Calculated properties

MoCu (Pmma)
functional: DFT (r2SCAN)
cell volume per atom: 13.7 Å^3/atom

PbTe$_{2}$ (Pa$\bar{3}$)
functional: PET-OMAD-S (machine-learned potential)
cell volume per atom: 37.0 Å^3/atom

NbGa (Cmcm)
functional: DFT (PBEsol)
cell volume per atom: 16.2 Å^3/atom

InGa$_{3}$PSb$_{2}$As (Pmm2)
functional: vdW-DF3-opt1
cell volume per atom: 26.4 Å^3/atom

Hf$_{2}$S (dihafnium sulfide) (P6$_{3}$/mmc), under biaxial strain of -1.5% in the (0001) plane
functional: DFT (PBEsol)
cell volume per atom: 18.5 Å^3/atom

Ti3MoN2 (Imma)
functional: DFT (PBEsol)
cell volume per atom: 12.0 Å^3/atom

Zr4CN (Cmmm)
functional: hybrid DFT (HSE06)
cell volume per atom: 16.5 Å^3/atom

Sr$_{3}$Ca$_{3}$Ag$_{4}$Zn$_{2}$ (C2/m)
functional: PET-OMAD-S (machine-learned potential)
cell volume per atom: 26.1 Å^3/atom

NbAl (Cm)
functional: DFT (r2SCAN)
cell volume per atom: 16.7 Å^3/atom

HfGe2 (Fddd)
functional: SOGGA
cell volume per atom: 17.0 Å^3/atom
measured: HfGe2 (Cmcm): volume 18.03 Å³/atom (diffraction)

ordered RuSi$_{0.5}$Ge$_{1.5}$ (P3m1)
functional: DFT (r2SCAN)
cell volume per atom: 17.0 Å^3/atom

BaCu$_{3}$In (I4mm)
functional: DFT (LDA)
cell volume per atom: 19.8 Å^3/atom

AgAuSn$_{8}$ (C222), under biaxial strain of +1% in the (100) plane
functional: DFT (PBEsol)
cell volume per atom: 25.2 Å^3/atom

BaPtZn2Sn (I4mm)
functional: hybrid DFT (HSE06)
cell volume per atom: 23.5 Å^3/atom

ZnLaNi$_{2}$As$_{2}$ (P$\bar{3}$m1)
functional: DFT (PBEsol)
cell volume per atom: 16.4 Å^3/atom

Rb$_{2}$YScSe$_{4}$ (P2/m)
functional: DFT (PBEsol)
cell volume per atom: 28.1 Å^3/atom

In$_{5}$Si (P2/m)
functional: hybrid DFT (HSE06)
cell volume per atom: 25.0 Å^3/atom

Ca$_{4}$Sc$_{4}$Ga$_{2}$O$_{13}$ (I$\bar{4}$2m)
functional: DFT (r2SCAN)
cell volume per atom: 17.2 Å^3/atom

Ti$_{4}$ZnCoN$_{2}$ (Amm2)
functional: HISS
cell volume per atom: 11.7 Å^3/atom

Sn5Si3 (Cm)
functional: DFT (LDA)
cell volume per atom: 27.5 Å^3/atom

AgBr3 (R-3m)
functional: vdW-DF3-opt2
cell volume per atom: 30.5 Å^3/atom

In2Al2N3As (Pm), -3% biaxial strain in the (001) plane
functional: DFT (r2SCAN)
cell volume per atom: 14.8 Å^3/atom

HfRu2P2 (I4/mmm)
functional: PET-MAD-S 1.6 (machine-learned potential)
cell volume per atom: 14.4 Å^3/atom

NbAu (Pmma)
functional: hybrid DFT (HSE06)
cell volume per atom: 17.2 Å^3/atom

Ni$_{2}$Ga$_{2}$Si (C2/m)
functional: DFT (PBEsol)
cell volume per atom: 13.0 Å^3/atom

Cs$_{2}$ScInBr$_{6}$ (R$\bar{3}$)
functional: PET-MAD-S 1.6 (machine-learned potential)
cell volume per atom: 38.0 Å^3/atom

Ti$_{2}$HfVGe$_{2}$ (P$\bar{4}$m2)
functional: vdW-DF3-opt2
cell volume per atom: 16.4 Å^3/atom

FePtNi$_{10}$ (C2/m), under uniaxial strain of -0.8% in the [010] direction
functional: HISS
cell volume per atom: 11.7 Å^3/atom

Sr$_{3}$CaSO$_{3}$ (Pm$\bar{3}$m)
functional: SG4
cell volume per atom: 19.3 Å^3/atom

La$_{2}$RhNi$_{2}$ (Immm)
functional: r2SCAN+rVV10
cell volume per atom: 19.2 Å^3/atom

SrPd$_{2}$Al$_{3}$ (P6/mmm)
functional: MS-B86bl
cell volume per atom: 19.1 Å^3/atom

ZnSiN2 (I-42d), +1% biaxial strain in the (110) plane
functional: DFT (r2SCAN)
cell volume per atom: 10.4 Å^3/atom